| Crystal | Space group | System | Theory | Remark | Result | lab value |
|---|---|---|---|---|---|---|
| BeInAl₂SiN₅ | P2₁, monoclinic | (1 0 1̄)-oriented surface | r2SCAN meta-GGA | - | surface energy σ 1.81 J/m^2 | - |
| TbTiVN₄ | P2₁2₁2₁, orthorhombic | - | r2SCAN meta-GGA | - | V/N 12.8 Å3/atom | - |
| B₃O₃N | Pmc2₁, orthorhombic | - | r2SCAN meta-GGA | - | net magnetization 0.00 μB per atom | - |
| Cu2Mg2O3 | Cmm2 | - | r2SCAN meta-GGA | - | V/N 10.0 Å3/atom | - |
| Hg₃Cd₄Te₆I₂ | Cm, monoclinic | - | r2SCAN meta-GGA | - | bulk modulus K 24 GPa | - |
| FeScAlVN₄ | Pc, monoclinic | - | r2SCAN meta-GGA | - | calculated density 4.69 g/cc; E_compound − E_competing phases 122 meV/atom; cohesive energy Ec 5.72 eV atom⁻¹; density of states at the Fermi level 0.22 per eV per atom | - |
| CrNb5O6 | P4/mmm | - | r2SCAN meta-GGA | - | max. atomic moment 2.21 μB; saturation magnetisation μ_0M_s 0.00 T; absolute spin polarisation at the Fermi level 0.00 %; energy of the lowest non-ferromagnetic order relative to the ferromagnetic state -7 meV per magnetic atom | - |
| Ti2W13Fe | R-3m | - | r2SCAN meta-GGA | - | max. atomic moment 2.44 μB; saturation magnetisation μ_0M_s 0.08 T; absolute spin polarisation at the Fermi level 40 %; energy of the lowest non-ferromagnetic order relative to the ferromagnetic state 6 meV per magnetic atom | - |
| Co₂O₃ | C2/m, monoclinic | - | r²SCAN linear response | - | linear-response magnon bandwidth W 104 meV; Weiss temperature from linear-response exchange parameters -625 K; magnon velocity from linear response 39.3 km/s; mean-field Néel temperature T_N from linear-response theory 668 K | - |
| Ba₃ScInN₄ | Pnna, orthorhombic | - | r2SCAN meta-GGA | - | ΔHf -0.86 eV atom⁻¹ | - |
| SrMo₆Se₆ | P1̄, triclinic | - | HSE06 hybrid DFT | - | computed Eg 0.29 eV | - |
| VAsO₅ | P1, triclinic | - | r2SCAN meta-GGA | - | V/N 17.6 Å3/atom | VAsO5 (P21/c): volume = 11.92 Å³/atom (298 K, diffraction) |
| MoB₂O₆ | P1, triclinic | - | r2SCAN meta-GGA | - | bulk modulus K 34 GPa | - |
| Ta₃Bi₅ | P6/mmm, hexagonal | - | r²SCAN+rVV10 | - | ΔHf 0.25 eV atom⁻¹ | - |
| wurtzite-derived CdGeN₂ | - | - | r2SCAN meta-GGA | - | net magnetization 0.00 μB per atom | - |
| Sn(PO₄)Cl | C2/c, monoclinic | (1 1 0)-oriented surface | r2SCAN meta-GGA | - | E_vac − E_VBM 8.08 eV | - |
| Mg₂FeO₂(BO₃) | Pbam, orthorhombic | (2 0 1)-oriented surface | r²SCAN+U | may be polar | surface energy σ 1.31 J/m^2 | - |
| Rb2RuO4 | Pnma | - | r2SCAN meta-GGA | - | calculated density 4.01 g/cc; E_compound − E_competing phases -60 meV/atom; cohesive energy Ec 4.21 eV atom⁻¹ | - |
| MgCo₂Si₄O₁₀F₂ | P1, triclinic | - | r²SCAN+U+rVV10 | the magnetic order is undecided | net magnetization 0.32 μB per atom | - |
| Re5Os4B | P-6m2 | no spin | r2SCAN meta-GGA | - | ΔHf -0.09 eV atom⁻¹ | - |
| Be₂PdBr₆ | Pmna, orthorhombic | - | optB86b-vdW | - | computed Eg (direct) 1.40 eV | - |
| Bi2ZnTiO6 | Cm | - | r²SCAN+D4 | - | ΔHf -1.88 eV atom⁻¹ | - |
| ScAl₃Mo₄O₁₂ | R3̄, rhombohedral | - | r²SCAN+U | - | calculated density 5.51 g/cc; E_compound − E_competing phases 38 meV/atom | - |
| TaMo2AlB4 | Pmmm | - | r2SCAN meta-GGA | - | net magnetization 0.00 μB per atom | - |